{"compound": "Mg2TiGeO6", "space_group": "R3, rhombohedral", "system": "ε_biax = -1% in the (0001) plane", "method": "GGA-PBE", "remark": "doubtful: the differences between the cells may be largely numerical noise or rounding", "me* [m₀]": 1.45}
{"compound": "CdBiO2Cl", "space_group": "P2_1/m, monoclinic", "system": "uniaxially strained by +0.5% along [001]", "method": "MACE-MPA-0+D3(BJ) (machine-learned potential)", "mean atomic volume [A^3/atom]": 19.1, "lab value": "unstrained CdBiO2Cl (P21/m): volume = 18.65 Å³/atom (293 K, diffraction)"}
{"compound": "Hg2SSe", "space_group": "P3m1, trigonal", "system": "ε_biax = -1.2% in the (0001) plane", "method": "MACE-MPA-0 (machine-learned potential)", "mean atomic volume [A^3/atom]": 28.6}
{"compound": "ZrCo6Ge3Si3", "space_group": "P-6m2, hexagonal", "system": "+2.4% (0001) biaxial strain, out-of-plane dimension fixed", "method": "SevenNet-0 (machine-learned potential)", "energy difference ΔE with respect to the unstrained lattice [meV/atom]": 17.01, "avg. in-plane stress (+ = tension) [GPa]": 8.336}
{"compound": "MgZn2O3", "space_group": "P-3m1, trigonal", "method": "GW (G₀W₀@PBE)", "calculated direct band gap [eV]": 3.406, "lab value": "MgZn2O3 (alloy, P63mc): band gap = 3.99 eV (film, optical transmission)"}
{"compound": "IrAl3", "space_group": "Pmm2, orthorhombic", "method": "GGA-PBEsol", "formation energy [eV per atom]": -0.44}
{"compound": "BaSrTi2O6", "space_group": "Pm, monoclinic", "system": "uniaxially strained by +1.5% along [010]", "method": "rigid-ion Morse (force field)", "remark": "doubtful", "energy difference ΔE with respect to the unstrained lattice [meV/atom]": 1.233, "σ (uniaxial, tension positive) [GPa]": 2.090}
{"compound": "Li2InCd", "space_group": "Fm-3m, cubic", "method": "GGA-PBEsol", "remark": "doubtful", "N(E) within ~0.2 eV of EF [states/eV per atom]": 0.281, "Fermi-surface average of vF [10⁵ m/s]": 12.28}
{"compound": "ZrSe2", "space_group": "Fm-3m, cubic", "method": "DFT-LDA", "Fermi-surface average of vF [10⁵ m/s]": 3.287}
{"compound": "SnWO5", "space_group": "Pm, monoclinic", "method": "GGA-PBE", "formation energy [eV per atom]": -1.72}
{"compound": "WGePbO6", "space_group": "P2, monoclinic", "system": "2 GPa", "method": "GGA-PBEsol", "cell parameter a [Å]": 5.938, "cell parameter along the b axis [Å]": 4.624, "unit-cell edge length c [Å]": 5.901, "ρ_calc [g cm⁻³]": 5.971, "⟨dNN⟩ [Å]": 1.795, "minimum first-shell distance around O [Å]": 1.689}
{"compound": "AuCo4Al5", "space_group": "Cm, monoclinic", "method": "EAM (force field)", "remark": "doubtful: it relaxed to a cell whose proportions differ from the given one's by over 8%", "mean atomic volume [A^3/atom]": 15.4}
{"compound": "K3VB2O6", "space_group": "Pnnm, orthorhombic", "method": "PBE+U", "formation energy [eV per atom]": -2.46}
{"compound": "zinc-blende GeC", "system": "ε_biax = +2% in the (001) plane", "method": "GGA-PBEsol", "mean atomic volume [A^3/atom]": 12.2}
{"compound": "VCr2AlO6", "space_group": "R3, rhombohedral", "system": "+2% (0001) biaxial strain, out-of-plane dimension fixed", "method": "GGA-PBE", "remark": "not the ground state", "largest atomic spin magnetic moment [Bohr magnetons]": 2.488, "energy difference ΔE with respect to the unstrained lattice [meV/atom]": 12.03, "avg. in-plane stress (+ = tension) [GPa]": 9.483}
{"compound": "La2Au4GaSb", "space_group": "R-3m", "method": "PET-MAD-S 1.6 (machine-learned potential)", "remark": "without LO-TO splitting", "maximum zone-center phonon frequency (no LO-TO splitting) [cm-1]": 147}
{"compound": "tetragonal ZrO2", "system": "[100] axis strained by +2%, remaining dimensions unchanged", "method": "revPBE", "energy difference ΔE with respect to the unstrained lattice [meV/atom]": 4.489, "σ (uniaxial, tension positive) [GPa]": 5.981}
{"compound": "KSnPBr2", "space_group": "P-6m2", "method": "PET-MAD-S 1.6 (machine-learned potential)", "elastic stiffness c44 [GPa]": 14.10, "ν_VRH": 0.290, "polycrystalline P-wave velocity [km s⁻¹]": 3.603, "vt (polycrystal) [km s⁻¹]": 1.959, "Debye characteristic temperature from elastic data [K]": 205.5}
{"compound": "K3CuCr2O8", "space_group": "P-3m1, trigonal", "method": "r²SCAN", "me* [m₀]": 2.40}
{"compound": "CdPTe3", "space_group": "C2/m, monoclinic", "system": "ε_biax = -1.5% in the (001) plane", "method": "PBE+D3(BJ)", "energy difference ΔE with respect to the unstrained lattice [meV/atom]": 3.453, "avg. in-plane stress (+ = tension) [GPa]": -1.186}
{"compound": "L12 LaPd3", "space_group": "Pm-3m", "system": "-3% biaxial strain in the (001) plane", "method": "GGA-PBEsol", "remark": "doubtful", "N(E) within ~0.2 eV of EF [states/eV per atom]": 0.253}
{"compound": "V2CO", "space_group": "R-3m, rhombohedral", "method": "r²SCAN", "N(EF) [states/eV per atom]": 0.485, "Fermi-surface average of vF [10⁵ m/s]": 4.328}
{"compound": "Ge2ZrTiO8", "space_group": "P2", "system": "-0.75% biaxial strain in the (001) plane", "method": "MACE-MPA-0+D3(BJ) (machine-learned potential)", "energy difference ΔE with respect to the unstrained lattice [meV/atom]": 1.049, "avg. in-plane stress (+ = tension) [GPa]": -1.878}
{"compound": "Co3PtNi4Si4", "space_group": "Pm, monoclinic", "system": "strained +3.6% in shear between [010] and [100]", "method": "GGA-PBE", "N(E) within ~0.4 eV of EF [states/eV per atom]": 0.627, "energy difference ΔE with respect to the unstrained lattice [meV/atom]": 4.665, "τ_shear [GPa]": 3.657}
{"compound": "ZrTiSi2", "space_group": "Pmm2", "system": "at 5 GPa", "method": "MACE-MPA-0 (machine-learned potential)", "mean atomic volume [A^3/atom]": 16.0}
{"compound": "Pb2SiSe4", "space_group": "P2_1/c, monoclinic", "system": "ε_biax = -1.5% in the (001) plane", "method": "PET-OMAD-S (machine-learned potential)", "mean atomic volume [A^3/atom]": 27.3, "lab value": "unstrained Pb2SiSe4 (P21/c): volume = 27.97 Å³/atom (diffraction)"}
{"compound": "FeB-type TiSi", "space_group": "Pnma, orthorhombic", "system": "ε_biax = +2% in the (100) plane", "method": "MACE-MPA-0 (machine-learned potential)", "mean atomic volume [A^3/atom]": 15.0}
{"compound": "In3ScO6", "space_group": "R3, rhombohedral", "method": "GGA-PBEsol", "calculated electronic band gap [eV]": 1.88}
{"compound": "GaAlN2", "space_group": "P3m1, trigonal", "system": "ε_biax = +1.5% in the (11-20) plane", "method": "DFT-LDA", "mh* (harmonic average over directions) [m₀]": 0.597, "energy difference ΔE with respect to the unstrained lattice [meV/atom]": 6.253, "avg. in-plane stress (+ = tension) [GPa]": 6.167}
{"compound": "Si5C3", "space_group": "Cm, monoclinic", "system": "strained +0.75% in shear between [001] and [010]", "method": "r²SCAN", "⟨dNN⟩ [Å]": 1.946, "minimum first-shell distance around Si [Å]": 1.871, "maximum first-shell Si–neighbour separation r_max [Å]": 2.251}
{"compound": "La2PbTiO6", "space_group": "R-3, rhombohedral", "system": "ε_biax = +3.6% in the (0001) plane", "method": "GGA-PBE", "cell parameter a [Å]": 6.350, "unit-cell edge length c [Å]": 13.99, "ρ_calc [g cm⁻³]": 6.412, "⟨dNN⟩ [Å]": 2.169, "minimum first-shell distance around Pb [Å]": 2.622, "maximum first-shell Pb–neighbour separation r_max [Å]": 2.622}
{"compound": "Ca2Sb", "space_group": "I4/mmm, tetragonal", "method": "GGA-PBEsol", "mean atomic volume [A^3/atom]": 30.6, "lab value": "Ca2Sb (I4mm): volume = 30.04 Å³/atom (diffraction)"}